Ni2GeSi (P21) by r2SCAN -> V/N 12.0 A^3/atom
ordered Ga₀.₅Al₀.₅N (R3m, no. 160) by PBE -> CBM effective mass 0.22 m₀
Pb₂MoWO₈ (I4̄, no. 82), -3% strain along the [110] axis, no transverse cell relaxation by PET-OMat-S (machine-learned potential) -> E_strain 5.746 meV per atom, uniaxial normal stress (compression negative) -4.130 GPa
WC-type MoN (P-6m2), +0.8% biaxial strain in the (0001) plane by r2SCAN -> frequency of the lowest Γ-point optical mode (negative values denote imaginary frequencies) 485.2 cm^-1
Al2NP (P-6m2) by r²SCAN+D3(BJ) -> lattice parameter a 3.586 Å, unit-cell edge length c 7.385 Å, density 1.998 g/cc, mean nearest-neighbor separation 2.070 Å
sphalerite (ZnS), uniaxial strain ε = +0.5% along [110] by PBE -> V/N 20.2 A^3/atom; vs measured: unstrained ZnS (F-43m): volume = 20.51 Å³/atom (diffraction)
MoSiC₂ (P3m1, no. 156) by PBEsol -> V/N 11.5 A^3/atom
BaPbTi₂O₆ (P4/mmm, no. 123), at p = 15 GPa by PBEsol -> V/N 11.5 A^3/atom
Bi₂FeAlO₆ (R3, no. 146), uniaxial strain ε = -0.5% along [0001] by MACE-MPA-0 (machine-learned potential) (remark: not the ground state) -> E_strain 0.150 meV per atom, uniaxial normal stress (compression negative) -0.784 GPa
Ga2B2N3As (Pmm2), at 2 GPa by LDA -> direction-averaged hole mass mh (harmonic mean) 0.928 m₀
LuTiSi₂O₇ (C2/c, no. 15) by PBEsol -> magnetic moment per atom 0.09 μ_B/atom
YSc₄InN₆ (Cm, no. 8), -4.5% strain along the [010] axis, no transverse cell relaxation by PBEsol -> CBM effective mass 0.27 m₀
Na₄Ti₃V₂O₁₂ (P3̄, no. 147) by PBE+U -> largest single-site spin moment (m_max) 1.050 Bohr magnetons
Y₄AsO₄Cl (P2/m, no. 10), uniaxial strain ε = -1% along [010] by PBE -> E_strain 0.768 meV per atom, uniaxial normal stress (compression negative) -1.375 GPa
K₂OsCl₅Br (I4mm, no. 107), biaxial ε∥ = -1.5%, (001) plane by SevenNet-l3i5 (machine-learned potential) -> V/N 28.4 A^3/atom
Ca₂GdCo₆Zn₉ (P6/mmm, no. 191) by PBE+U -> V/N 15.8 A^3/atom
MoNbTi₂O₈ (C2/m, no. 12) by r2SCAN -> D(E) averaged from about 0.4 eV below to about 0.4 eV above EF 0.207 states/eV per atom, spin polarization around the Fermi energy 51.36 %, largest single-site spin moment (m_max) 2.146 Bohr magnetons
Pb2SSe (R-3m) by PBE -> elastic modulus C33 75.20 GPa, elastic modulus C44 42.36 GPa, Poisson's ratio νH in the Hill approximation 0.257, polycrystalline P-wave velocity 3.423 km/s, vt (polycrystal) 1.958 km/s, Debye temperature from elastic wave velocities 211.6 K
GaSe, freestanding sheet, +3% in-plane uniaxial strain perpendicular to the shortest lattice vector by MACE-MPA-0 (machine-learned potential) (remark: without LO-TO splitting) -> highest-frequency Γ mode without LO–TO splitting 277 cm^-1
Al2AsPO8 (P222) by PBE0@PBE -> theoretical Eg 6.15 eV
HfW₂VN₂ (P4mm, no. 99), at p = 8 GPa by PBE -> D(E) averaged from about 0.2 eV below to about 0.2 eV above EF 0.397 states/eV per atom
NiAs-type BaO, biaxial ε∥ = +1%, (0001) plane by PBE -> V/N 21.2 A^3/atom
MoO₂Br₂ (Cc, no. 9) by r2SCAN (remark: doubtful) -> direction-averaged hole mass mh (harmonic mean) 1.406 m₀
Hf₃Ti₂Ga₃ (P6₃/mcm, no. 193) by LDA -> V/N 17.1 A^3/atom
MgRu₆As₂P₂ (Amm2, no. 38), biaxial ε∥ = +2%, (001) plane by PBE -> lattice parameter a 3.708 Å, b 7.203 Å, unit-cell edge length c 12.23 Å, density 8.566 g/cc, mean nearest-neighbor separation 2.444 Å, smallest first-neighbour distance of magnesium 2.826 Å
NaSnN (P6₃mc, no. 186), -3% strain along the [0001] axis, no transverse cell relaxation by GW (G₀W₀@PBE) -> theoretical lowest direct bandgap 1.900 eV
h-ScN (P6₃/mmc, no. 194), uniaxial strain ε = -1% along [0001] by PBEsol -> lattice parameter a 3.699 Å, unit-cell edge length c 4.408 Å, density 3.748 g/cc, mean nearest-neighbor separation 2.136 Å, smallest first-neighbour distance of scandium 2.136 Å, longest center-to-vertex distance in the Sc coordination polyhedron 2.204 Å; vs measured: unstrained ScN (cubic, Fm-3m): density = 4.21 g/cm³ (theoretical (fully dense) density)
ordered WSe₁.₅Te₀.₅ (P3m1, no. 156), biaxial ε∥ = -1%, (0001) plane by PBE+D3(BJ) -> CBM effective mass 0.41 m₀
VTe2, sheet by HSE06 (remark: doubtful: this k-mesh is coarse for a metal) -> workfunction 5.22 eV
w-BN (P63mc), +1% uniaxial strain along [0001] by PBE+D3(BJ) -> E_strain 1.843 meV per atom, uniaxial normal stress (compression negative) 10.01 GPa
WMo3C4 (Imm2) by optB88-vdW -> D(E) averaged from about 0.2 eV below to about 0.2 eV above EF 0.196 states/eV per atom
TiWMo₂Se₆Te₂ (Cm, no. 8), biaxial ε∥ = +1%, (100) plane by r²SCAN+rVV10 -> D(E) averaged from about 0.4 eV below to about 0.4 eV above EF 0.306 states/eV per atom